Calculated properties

r²SCAN predicts that PbBi2O6 [P42/mnm, #136] has a formation energy of -1.00 eV/atom. r2SCAN+rVV10 shifted to the HSE06 gap predicts that NpBrCl4 [P-1, #2] has a calculated onset above band gap of 0.06 eV, an onset of direct absorption at 10 per μm of 2.64 eV, a direct absorption at 589 nm of 7.6 per μm and an efficiency of an ideal solar cell 0.5 μm thick by direct absorption of 24.6 %. r²SCAN gives NiPd [Cmcm, #63] a mean Bader charge (Ni) of 0.21 e and a mean Bader charge (Pd) of -0.21 e. r²SCAN gives Cu6ScO8I [Fm-3m, #225] a site moments (Cu) of 0.46 μB, a site moments (I) of 0.06 μB and a site moments (O) of 0.14 μB. r²SCAN gives BiInTeO6 [P-31c, #163] an electron effective mass of 0.52 m_e. r²SCAN predicts that LaMgRhGe2 [I-4m2, #119] has an electrons per atom (filled shells, Ge 4s) of 1.4, a band centre from the Fermi level (filled shells, Ge 4s) of -8.76 eV, an electrons per atom (filled shells, Ge 4p) of 3.2 and a band centre from the Fermi level (filled shells, Ge 4p) of -2.72 eV. r²SCAN predicts that ScHf4Zr3N8 [R-3m] has a quadrupole coupling size (Zr) of 2.41 MHz and a highest NQR line (Zr) of 0.643 MHz. r²SCAN predicts that Y5Ga2B8 [P4/mbm, #127] has a plasma frequency of 2.55 eV, a rms Fermi velocity of 2.98 ×10⁵ m/s, a resistivity times mean free path of 25.0 ×10⁻¹⁶ Ω m², a lowest plasma frequency of 2.27 eV, a highest plasma frequency of 2.69 eV and a resistivity times mean free path along best axis of 21.9 ×10⁻¹⁶ Ω m². HSE gives PbSiSe3 [C2/m, #12] a calculated least direct gap of 2.37 eV, a calculated band gap with spin-orbit coupling of 1.98 eV and a calculated least direct gap with spin-orbit coupling of 2.17 eV. r²SCAN gives Ba2Ca3Si7 [P-62m] an interband ε2 (3 eV) of 18 and an interband ε2 (5 eV) of 7.9. HSE predicts that RaCr5Se8 [C2/m, #12] has a calculated band gap of 0.00 eV. HSE predicts that CsTlV2Br8 [R-3, #148] has a sizes of the largest moments within atomic spheres (V) of 1.75 μB. r²SCAN gives GdNiAl4 [Cmcm, #63] an electrons per atom (filled shells, Al 3p) of 2.1 and a band centre from the Fermi level (filled shells, Al 3p) of -3.45 eV. r²SCAN gives ZrCr3Ge2 [P63/mmc, #194] a magnetisation of 0.25 T and a spin polarisation at Fermi level of -98 %. r2SCAN+U+rVV10 predicts that SrMnCl6 [C2/c, #15] has a mean spins with what they induce (Mn) of 3 μB. r2SCAN+U gives GdAg2FeO4 [P-3m1, #164] a nearest neighbours (Ag–O) of 2.07 Å, a nearest neighbours (Fe–O) of 2.12 Å and a nearest neighbours (Gd–O) of 2.26 Å. r²SCAN gives Yb2Ru3Ga10 [P4/mbm] a volume of 16.5 Å³/atom. In the lab, Yb2Ru3Ga10 (P4/mbm) shows a volume of 16.40 Å³/atom (293 K, diffraction). r2SCAN+rVV10 shifted to the HSE06 gap predicts that C11H11NO6 [P-1, #2] has an onset of direct absorption at 1 per μm of 4.23 eV, a calculated onset above band gap of 0.10 eV, an onset of direct absorption at 10 per μm of 4.40 eV, a direct absorption at 589 nm of 0.00 per μm and an efficiency of an ideal solar cell 0.5 μm thick by direct absorption of 0.0 %. r²SCAN gives TlUTeO6 [Imma, #74] an electrons per atom (filled shells, Tl 6s) of 1.9, a band centre from the valence band top (filled shells, Tl 6s) of -4.81 eV, an electrons per atom (filled shells, Tl 6p) of 0.4, a band centre from the valence band top (filled shells, Tl 6p) of -4.20 eV, an electrons per atom (filled shells, U 6d) of 1.6 and a band centre from the valence band top (filled shells, U 6d) of -4.81 eV. r²SCAN gives GdPdHg [P-62m, #189] a nearest neighbours (Pd–Hg) of 2.81 Å and a nearest neighbours (Gd–Pd) of 3.04 Å. r²SCAN predicts that NH4CmP4O12 [C2/c] has a sizes of spin moments (with spin-orbit coupling, Cm) of 6.34 μB and a net spin moment (with spin-orbit coupling) of 6.84 μB per formula unit. r²SCAN predicts that YTiIr2 [Fm-3m, #225] has a sizes of spin moments (with spin-orbit coupling, Ir) of 0.00 μB and a net spin moment (with spin-orbit coupling) of 0.00 μB per formula unit. r²SCAN predicts that YNbFe4 [F-43m, #216] (remark: metallic, and in good metals electrons carry most of the heat) has a bulk over shear modulus of 1.70, a longitudinal sound speed of 5.34 km/s, a transverse sound speed of 3.06 km/s, a mean sound speed of 3.40 km/s, a Debye temperature of 409 K and a minimum lattice thermal conductivity of 1.0 W/(m K). r2SCAN+rVV10 predicts that Y6GaTe3Se2 [C2/m] has an elastic constant (C46) of 22.0 GPa.